Calculations on Cd2RhMn (space group Fm-3m) (under an applied pressure of 6 GPa) with PBEsol yield a net magnetization of 0.9 μB/atom.

As measured, unstrained AgInSe2 (I-42d) has a band gap of 1.18 eV. With PBEsol, we obtain for AgInSe2 (space group P4/nmm) (-3% biaxial strain in the (001) plane) a calculated band gap of 0.0 eV.

Calculations on a sheet of Sn2Ge2SeTe3 with rev-vdW-DF2 yield an a-axis length of 4.299 angstrom, a cell parameter along the b axis of 4.514 angstrom, an average nearest-neighbor distance ⟨dNN⟩ of 2.791 angstrom, an out-of-plane distance between the outermost atoms of 8.844 angstrom, a shortest Se–neighbor distance in the first coordination shell of 2.734 angstrom and a longest Se bond length in the first coordination shell of 2.887 angstrom.

With PBEsol, we obtain for Zn2Nb (space group Fd-3m) (remark: without LO-TO splitting) a highest phonon wavenumber at q = 0 (without LO–TO splitting) of 337 cm^-1.

Experimentally, BPO4 (I-4) has a volume of 10.38 Å³/atom (diffraction). Calculations on cristobalite-type BPO4 (space group I-4) with WC yield an atomic volume of 11 A^3/atom.

Calculations on natroxalate (NaCO2) (+1% uniaxial strain parallel to [010]) with LDA yield an electron effective mass of 2.66 m0.

Measurements on Cd (P63/mmc) at ambient pressure find a volume of 21.59 Å³/atom (diffraction). Calculations on hcp Cd (space group P63/mmc) (at 6 GPa) with PET-OMat-S (machine-learned potential) yield an atomic volume of 20 A^3/atom.

With PBEsol, we obtain for HgP4 (space group P21/c) an aggregate shear-wave velocity VS of 2.006 km s⁻¹ and a θD from elastic constants of 242.8 K.

With RPBE, we obtain for Ga8SrBa (space group C2/m) (+2% uniaxial strain parallel to [100]) a DOS within ~0.2 eV of EF of 0.263 states/eV per atom, a strain energy of 1.395 meV atom⁻¹ and a uniaxial tensile stress (negative in compression) of 1.061 GPa.

Calculations on CoFe (space group P-6m2) with PBEsol (remark: doubtful) yield a DOS within ~0.2 eV of EF of 1.811 states/eV per atom and an average vF of 2.418 10⁵ m/s.

Calculations on NbW2MoS8 (space group Pmm2) (-2% biaxial strain in the (010) plane) with r2SCAN+rVV10 yield a calculated band gap of 0.0 eV.

With r2SCAN, we obtain for NbTaLiRbO6 (space group R3) (using the KLiTaNbO6 cell parameters) a calculated minimum vertical band gap of 3.258 eV.

With PBEsol, we obtain for Al4Cu3Ag2Ni3 (space group P3m1) a D_calc of 7.392 g/cm^3, an average nearest-neighbor distance ⟨dNN⟩ of 2.449 angstrom, an a-axis length of 4.120 angstrom, a cell parameter along the c axis of 10.55 angstrom and an Al-site bond distance averaged over the first neighbor shell of 2.719 angstrom.

In experiments on unstrained Ni3TeO6 (R3), the volume is 10.37 Å³/atom (292 K, diffraction). With SevenNet-0 (machine-learned potential), we obtain for Ni3TeO6 (space group R3) (under biaxial strain of +1% in the (0001) plane) an atomic volume of 11 A^3/atom.

Calculations on AlCuCoTa (space group P4mm) with PBE yield an atomic volume of 14 A^3/atom.

With r2SCAN+D3(BJ), we obtain for RbBSe3 (space group P21/c) an electron effective mass of 1.03 m0.

Calculations on Co2PdSi3 (space group P4mm) with LDA yield an enthalpy of formation of -0.5 eV per atom.

Calculations on Cu2SiO4 (space group I41/amd) (under biaxial strain of +1.6% in the (001) plane) with PBE yield an a-axis length of 5.478 angstrom, a cell parameter along the c axis of 10.55 angstrom, a D_calc of 4.599 g/cm^3, an average nearest-neighbor distance ⟨dNN⟩ of 1.748 angstrom, a shortest O–neighbor distance in the first coordination shell of 1.662 angstrom and a longest O bond length in the first coordination shell of 1.662 angstrom.

With r2SCAN, we obtain for a sheet of Ti2S3Se (uniaxial ε = -2% along the shortest lattice translation) an E_vac − E_CBM of 5.9 eV.

Calculations on Sn3ZnO4 (space group Cm) with HSE06@PBE yield a calculated minimum vertical band gap of 2.385 eV.

Calculations on InFe6O8 (space group Fm-3m) with r2SCAN yield a largest single-site spin moment (m_max) of 3.580 μB.

With PET-OMAD-S (machine-learned potential), we obtain for AlGaInP3 (space group P3m1) an atomic volume of 22 A^3/atom.

With PET-OMAD-S (machine-learned potential), we obtain for AuCuCd2Pb2 (space group F222) (-1.5% uniaxial strain along [001]) a strain energy of 0.623 meV atom⁻¹ and a uniaxial tensile stress (negative in compression) of -0.608 GPa.

Calculations on Ga2NP (space group P3m1) (+2.4% uniaxial deformation along [0001], cell otherwise fixed) with PBEsol yield a calculated band gap of 0.0 eV.